Calculated properties

With r2SCAN, we obtain for Ho2SbTe [P-6m2] a density ρ of 8.09 g cm⁻³, an energy relative to the most stable decomposition products of 32 meV atom⁻¹ and a density of states at the Fermi level of 0.35 per eV per atom. Calculations on half-Heusler LuPdSb with r2SCAN+rVV10 yield a density ρ of 9.95 g cm⁻³, an energy relative to the most stable decomposition products of -157 meV atom⁻¹ and a cohesive energy (E_coh) of 5.11 eV per atom. With r2SCAN+rVV10, we obtain for HgTe2Tl2 [Ibam, no. 72] a computed Eg of 0.1 eV. With r2SCAN+U fit to orders, we obtain for layered perovskite F4NiRb2 a magnon band width W_mag (fit to spin configurations) of 43 meV, a Weiss temperature θ from a fit to spin-configuration energies of -174 K, a spin-wave velocity vsw from exchange constants fitted to different magnetic orders of 19.1 km/s and a mean-field Néel temperature T_N from energy mapping of 169 K. When Cu2Se4SnZn (I-4) is measured, the band gap is 1.0 eV. With HSE06, we obtain for kesterite Cu2Se4SnZn [I-4, no. 82] a computed direct gap Eg^dir of 0.81 eV. With r2SCAN, we obtain for Mn7Rh3 [I4_1md, no. 109] a density ρ of 8.24 g cm⁻³, an energy relative to the most stable decomposition products of 50 meV atom⁻¹, a cohesive energy (E_coh) of 4.21 eV per atom and a density of states at the Fermi level of 0.47 per eV per atom. Calculations on Fe2UO6 [P-31m] with r2SCAN+U yield a maximum magnetic moment on an individual atom of 3.98 μB, a Js of 0.00 T and a FM stabilisation energy against the most favourable competing order of -3 meV per magnetic atom. As measured, Al(OH)3 (hydrargillite, P21/c) has a density of 2.4 g/cm³. With r2SCAN+D4, we obtain for Al(OH)3 [Cc] a density ρ of 2.78 g cm⁻³ and an energy relative to the most stable decomposition products of 25 meV atom⁻¹. Calculations on HPd4Sr2 [F-43m, no. 216] with r2SCAN yield a density ρ of 7.79 g cm⁻³, a cohesive energy (E_coh) of 3.80 eV per atom and a density of states at the Fermi level of 0.332 per eV per atom. Experiment gives ErPd2Si (Pnma) a saturation moment per atom of 1.66 μB (Fe3C type). Calculations on ErPd2Si [Pnma] with PBE (remark: 4f moments left out) yield a net magnetization of 0.0 μB per atom. Calculations on CrKSe2 [Fd-3m, no. 227] with PBE yield a formation energy per atom of -0.8 eV per atom. With r2SCAN, we obtain for O5OsSiSr [C2/c, no. 15] a density ρ of 6.45 g cm⁻³, an energy relative to the most stable decomposition products of 46 meV atom⁻¹ and a cohesive energy (E_coh) of 5.99 eV per atom. With HSE06, we obtain for TlOF [P63mc] a computed direct gap Eg^dir of 1.46 eV. With r2SCAN, we obtain for HgTa2S6 [C2/m] a computed Eg of 0.4 eV. Calculations on FeIK2O6 [Fm-3m, no. 225] with r2SCAN+rVV10 yield a net magnetization of 0.0 μB per atom. With HSE06, we obtain for Cu2GeTe3 [Imm2, no. 44] a cell volume per atom of 27 A^3/atom. Calculations on cubic CoO [Fm-3m, no. 225] with r2SCAN yield a computed direct gap Eg^dir of 1.41 eV. With PBEsol, we obtain for Ti3O [R-3m] a net magnetization of 0.0 μB per atom. With r2SCAN+U, we obtain for MgCo2O3 [P-3m1] a formation energy per atom of -1.8 eV per atom. Calculations on AlNiPt2 [Fm-3m, no. 225] with r2SCAN yield a density ρ of 14.55 g cm⁻³, a cohesive energy (E_coh) of 5.53 eV per atom and a density of states at the Fermi level of 0.73 per eV per atom. Calculations on InKO6Zr2 [R-3, no. 148] with r2SCAN+rVV10 yield a cell volume per atom of 17 A^3/atom. With r2SCAN+rVV10, we obtain for Br6Cs2PbPd [Fm-3m, no. 225] a computed Eg of 0.4 eV. With r2SCAN+rVV10, we obtain for BrI3Ta [C2, no. 5] a computed direct gap Eg^dir of 1.04 eV. Calculations on Au2HgS2 [C2/c, no. 15] with r2SCAN+rVV10 yield a computed Eg of 2.1 eV.